Computed values

Crystal, Space group, System, Theory, Remark, Result, measured
In₂GaN₃, "P31m, trigonal", -, r2SCAN, -, theoretical widest gap near the Fermi level 0.498 eV; theoretical gap between filled and empty levels 0.498 eV, -
As₂SSe₂, "C2/m, monoclinic", "antimony replacing arsenic (6-fold site), 1 in 12", M06-SX, -, theoretical widest gap near the Fermi level 1.302 eV; theoretical gap between filled and empty levels 1.302 eV, "undoped As2SSe2 (amorphous): optical gap = 1.62 eV (298 K, glass; edge at 15% transmission, 0.178 cm thick (absorption about 8 cm-1), optical transmission)"
KAg3CdC6N6, P312, "neutral C vacancy, 34-atom cell", PBE0, -, theoretical widest gap near the Fermi level 3.906 eV; theoretical gap between filled and empty levels 3.906 eV; net spin moment of the cell 2 μB; largest spin moment on one atom 1.245 μB, -
Ge₁₅Si, "Cm, monoclinic", "neutral silicon on the germanium site (site 14 of 15), 64-atom cell", HSE06, -, theoretical widest gap near the Fermi level 0.668 eV; theoretical gap between filled and empty levels 0.668 eV, -
SnWO5, C2, "Bi substituting for Sn, 1 in 4", rSCAN, -, theoretical widest gap near the Fermi level 0.798 eV; theoretical gap between filled and empty levels 0.000 eV, -
Cs₂Al₂P₂O₉, "P-1, triclinic", -, HSE06, -, theoretical widest gap near the Fermi level 6.687 eV; theoretical gap between filled and empty levels 6.687 eV, -
HgZnSeTe, "R3m, rhombohedral", -, N12-SX, -, theoretical widest gap near the Fermi level 0.548 eV; theoretical gap between filled and empty levels 0.548 eV, -
GdBiO3, Cm, -, M06-2X, -, theoretical widest gap near the Fermi level 6.126 eV; theoretical gap between filled and empty levels 6.126 eV; largest spin moment on one atom 6.854 μB, "GdBiO3 (fluorite-type cubic, Fm-3m): band gap = 2.25 eV (powder, UV-Vis diffuse reflectance)"
SiSn, "Pmm2, orthorhombic", "carbon replacing tin (site 4 of 6), 8.33% C", HSE06, -, theoretical widest gap near the Fermi level 0.354 eV; theoretical gap between filled and empty levels 0.354 eV, -
Ra₂MnF₆, "P-3m1, trigonal", -, HSE06, -, theoretical widest gap near the Fermi level 5.274 eV; theoretical gap between filled and empty levels 5.274 eV; largest spin moment on one atom 4.628 μB, -
InGaAl₄As₆, "Cm, monoclinic", -, PBEsol, -, theoretical widest gap near the Fermi level 1.005 eV; theoretical gap between filled and empty levels 1.005 eV, -
M'-LuTaO4, P2/c, "Pd substituting for Lu, 1 in 4", HISS, doubtful, theoretical widest gap near the Fermi level 2.413 eV, -
MgZn₆O₇, "R3m, rhombohedral", "aluminum replacing zinc (site 2 of 6), 4.17% Al", HSE06, doubtful, theoretical widest gap near the Fermi level 1.874 eV, -
NaCrSe₂, "P-3m1, trigonal", "neutral sodium vacancy, 36-atom cell", HSE06, -, theoretical widest gap near the Fermi level 1.092 eV; net spin moment of the cell 26 μB; largest spin moment on one atom 3.195 μB, -
WAlO₄, "C2/m, monoclinic", -, r²SCAN+D3(BJ)-ATM, -, theoretical widest gap near the Fermi level 1.410 eV; theoretical gap between filled and empty levels 1.410 eV, -
Bi₄Ta₂O₁₁, "P-1, triclinic", "ruthenium replacing tantalum (site 2 of 2), 1 in 4", LDA, doubtful, theoretical widest gap near the Fermi level 1.027 eV, -
KNaPdSe₂, "Cmc2₁, orthorhombic", "silver replacing palladium, 1 in 6", HSE06, doubtful, theoretical widest gap near the Fermi level 0.830 eV, -
KNa₂Ag₃P₂, "R-3m, rhombohedral", -, HSE06, -, theoretical widest gap near the Fermi level 1.191 eV; theoretical gap between filled and empty levels 1.191 eV, -
Cd₂Zn₃SSe₄, "R3m, rhombohedral", "neutral cadmium vacancy (next to 4 Se), 30-atom cell", HSE06, "doubtful: the moment doesn't fit the electron count, so bands are partly filled on this k-mesh", theoretical widest gap near the Fermi level 1.502 eV; theoretical gap between filled and empty levels 0.000 eV; net spin moment of the cell 1 μB; largest spin moment on one atom 0.252 μB, -
Ga₂Al₅BAs₈, "Fmm2, orthorhombic", "neutral gallium vacancy, 32-atom cell", HSE06, -, theoretical widest gap near the Fermi level 1.342 eV; theoretical gap between filled and empty levels 0.000 eV, -
Ba₂LaNbO₆, "C2/m, monoclinic", "iridium replacing niobium, 1 in 4", HISS, -, theoretical widest gap near the Fermi level 2.603 eV; theoretical gap between filled and empty levels 2.603 eV; net spin moment of the cell 2 μB, -
ScCrS₃, "R-3, rhombohedral", -, DD-r²SCANH, -, theoretical widest gap near the Fermi level 1.601 eV; theoretical gap between filled and empty levels 1.601 eV; largest spin moment on one atom 2.918 μB, -
chalcopyrite magnesium germanium diphosphide, -, "selenium replacing germanium, 12.5% Se", HSE06, -, theoretical widest gap near the Fermi level 0.756 eV; theoretical gap between filled and empty levels 0.756 eV, "undoped MgGeP2 (sphalerite, F-43m): band gap = 2.0 eV"
Sr₂Cu₂SSeF₂, "P4mm, tetragonal", "zinc replacing copper, 1 in 8", PBEsol, -, theoretical widest gap near the Fermi level 1.171 eV; theoretical gap between filled and empty levels 0.000 eV, -
Cd₂HgSeTe₂, "Cmc2₁, orthorhombic", "chlorine replacing selenium, 1 in 6", AM05, -, theoretical widest gap near the Fermi level 0.367 eV; theoretical gap between filled and empty levels 0.000 eV, -
InGa₅Al₂N₈, "P-4m2, tetragonal", -, optB88-vdW, -, theoretical widest gap near the Fermi level 1.893 eV; theoretical gap between filled and empty levels 1.893 eV, -
In3Al4P2As5, P1, "Si substituting for P (site 2 of 2), 1 in 4", HSE06, -, theoretical widest gap near the Fermi level 1.440 eV; theoretical gap between filled and empty levels 0.000 eV, -
monoclinic indium orthovanadate, "C2/m, monoclinic", "lead replacing indium (site 1 of 2), 1 in 4", HSE06, -, theoretical widest gap near the Fermi level 1.898 eV; theoretical gap between filled and empty levels 1.009 eV; net spin moment of the cell 1 μB; largest spin moment on one atom 0.214 μB, -
Sn₂TiO₄, "P4₂/mbc, tetragonal", "tellurium replacing titanium, 1 in 4", DD-r²SCANH, -, theoretical widest gap near the Fermi level 2.505 eV; theoretical gap between filled and empty levels 2.505 eV, "Sn2TiO4 (P42/mbc): optical gap = 1.5 eV (roughly, the onset of the photovoltage, at an unstated temperature, by surface photovoltage spectroscopy, on a powder)"
RbScGeCl6, P312, -, HSE06, -, theoretical widest gap near the Fermi level 4.402 eV; theoretical gap between filled and empty levels 4.402 eV, -
Ga4SnSb2Se, I-42m, "Te substituting for Sb, 1 in 8", HSE06, -, theoretical widest gap near the Fermi level 0.426 eV; theoretical gap between filled and empty levels 0.000 eV, -
CsRbPdS₂, "Imm2, orthorhombic", "neutral lithium at an interstitial site, 35-atom cell", HSE06, -, theoretical widest gap near the Fermi level 2.122 eV; theoretical gap between filled and empty levels 0.000 eV, -